Simulation summary

tetragonal strontium niobium oxide SrNbO$_{3}$ in P4/mbm by GGA-PBE → cell volume per atom 13.4 Å³ per atom [expt.: SrNbO3 (Pnma): volume = 13.07 Å³/atom (diffraction)]
monoclinic cobalt nickel tin sulfide Co$_{3}$Ni$_{3}$Sn$_{4}$S$_{4}$ in Cm by r²SCAN (remark: doubtful: it includes the strain energy of another functional's geometry) → formation energy from the elements -0.32 eV atom⁻¹
tetragonal SiWS$_{5}$ in I4mm by GGA-PBEsol → mass density 3.083 g/cc, nearest-neighbor distance averaged over all atoms 2.230 Å, unit cell dimension a 6.220 Å, lattice constant c 10.36 Å, average nearest-neighbor distance at the 2-coordinate S site 2.273 Å
trigonal hafnium zirconium vanadium nitride HfZrVN$_{3}$ in P$\bar{3}$m1, P$\bar{3}$m1 chemical order, 33% hetero-pairs by DFT-LDA → formation energy from the elements -1.88 eV atom⁻¹
Ag3PS3 in R3c by HSE06@PBE → theoretical minimum direct band gap 2.590 eV
tetragonal ScHF$_{2}$ in P4/mmm by GW (G0W0 from LDA) → theoretical E$_{g}$ 6.81 eV
trigonal zirconium indium telluride Zr$_{2}$InTe$_{3}$ in P$\bar{3}$m1 by DFT-LDA → cell volume per atom 26.9 Å³ per atom
orthorhombic zirconium titanium silicide ZrTiSi$_{2}$ in Pmn2$_{1}$ by PET-OMAD-S (machine-learned potential) → lowest zone-centre optic mode frequency (negative when imaginary) 154.3 cm^-1
tetragonal HfTeF$_{2}$ in P4/mmm by RPBE (remark: without LO-TO splitting) → highest optical phonon frequency at Γ 378 cm^-1
orthorhombic palladium ruthenium germanide Pd$_{5}$RuGe$_{3}$ in Amm2 by PET-OMat-S (machine-learned potential) → B$_{0}$ 155 GPa
monoclinic zinc indium aluminum oxide Zn$_{2}$InAl$_{3}$O$_{8}$ in Cm, -4.5% equibiaxial strain in (010), other strain components zero by optB88-vdW → theoretical E$_{g}$ 2.72 eV
marcasite-type FeP2 in Pnnm, +1.5% biaxial strain in the (001) plane by MACE-MPA-0 (machine-learned potential) → cell volume per atom 12.8 Å³ per atom
monoclinic niobium chromium nitride Nb$_{3}$Cr$_{2}$N$_{5}$ in C2/m by GGA-PBE → total magnetic moment per atom 0.51 μB/atom
orthorhombic ZrSi$_{2}$O$_{6}$ in C222, fixed GeSi$_{2}$O$_{6}$ cell by GGA-PBE → electron band mass 0.79 m₀
rutile (TiO$_{2}$), (110) in-plane biaxial strain of -1.2% by GGA-PBE → unit cell dimension a 4.628 Å, lattice constant c 2.930 Å, mass density 4.227 g/cc, nearest-neighbor distance averaged over all atoms 1.946 Å, shortest Ti–X distance (X in the first shell) 1.939 Å, longest Ti bond length in the first coordination shell 2.007 Å [expt.: unstrained TiO2 (rutile, P42/mnm): a = 4.594, c = 2.959 Å, density = 4.26 g/cm³ (white pigment)]
anatase-type SnO$_{2}$ by GGA-PBEsol (remark: without LO-TO splitting) → highest optical phonon frequency at Γ 724 cm^-1 [expt.: SnO2 (rutile, P42/mnm): highest zone-centre phonon = 776 cm⁻¹ (B2g Raman)]
trigonal MoNbCSi in P3m1, P3m1 chemical order, 14% hetero-pairs by r²SCAN → DOS near E$_{F}$ (about ±0.4 eV) 0.582 states/eV per atom
monoclinic Ge$_{3}$Si$_{3}$N$_{8}$ in Pm, ε_[100] = -0.75%, uniaxial by GGA-PBEsol → electron band mass 0.36 m₀
HfSnS2Se2 in P3m1 by PBE+D3(BJ) (remark: without LO-TO splitting) → highest optical phonon frequency at Γ 327 cm^-1
orthorhombic Nb-Ag-Sn compound NbAg$_{5}$Sn$_{2}$ in Pmm2 by MACE-MPA-0 (machine-learned potential) → cell volume per atom 19.3 Å³ per atom
nickeline (NiAs) in P63/mmc by GGA-PBEsol → DOS near E$_{F}$ (about ±0.2 eV) 0.601 states/eV per atom, average Fermi velocity 5.236 10⁵ m/s
trigonal Co-Ni-Cu compound CoNiCu$_{2}$ in P3m1, (0001) in-plane biaxial strain of -2.4% by EAM (force field) → cell volume per atom 11.1 Å³ per atom
antifluorite OsK$_{2}$Br$_{6}$, ε_[001] = +2%, uniaxial by r²SCAN → DOS near E$_{F}$ (about ±0.2 eV) 0.468 states/eV per atom, spin polarisation of the electronic states near the Fermi level -100 %, maximum local spin moment 1.514 μB
fcc Ir in Fm-3m by GGA-PBE → stiffness matrix element C44 254.8 GPa [expt.: C44 = 270 GPa (0 K)]
CrO3 in Ama2, +1% uniaxial strain along [100] by DFT-LDA (remark: doubtful) → hole effective mass m$_{h}$* harmonically averaged over directions 2.108 m₀
tetragonal hafnium tungsten oxide HfWO$_{5}$ in I4mm by GGA-PBE → mass density 5.351 g/cc, nearest-neighbor distance averaged over all atoms 1.875 Å, unit cell dimension a 5.321 Å, lattice constant c 9.695 Å, average nearest-neighbor distance at the 5-coordinate Hf site 2.024 Å
rhombohedral Co$_{2}$PBr in R3m by GGA-PBE → total magnetic moment per atom 0.44 μB/atom
orthorhombic WV$_{2}$CN$_{2}$ in Amm2 by PET-OMat-S (machine-learned potential) → cell volume per atom 9.4 Å³ per atom
trigonal Al$_{2}$PAs in P3m1 by GW (G0W0 from LDA) → theoretical E$_{g}$ 2.22 eV
cubic Au-Ag-Ga compound AuAgGa$_{2}$ in Fm$\bar{3}$m by r²SCAN → theoretical E$_{g}$ 0.00 eV
rhombohedral yttrium scandium aluminum nitride YScAl$_{2}$N$_{4}$ in R$\bar{3}$m by GGA-PBEsol → formation energy from the elements -1.52 eV atom⁻¹
tetragonal sodium mercury iodide Na$_{2}$HgI$_{4}$ in I$\bar{4}$, (001) in-plane biaxial strain of -2% by r²SCAN → theoretical E$_{g}$ 2.61 eV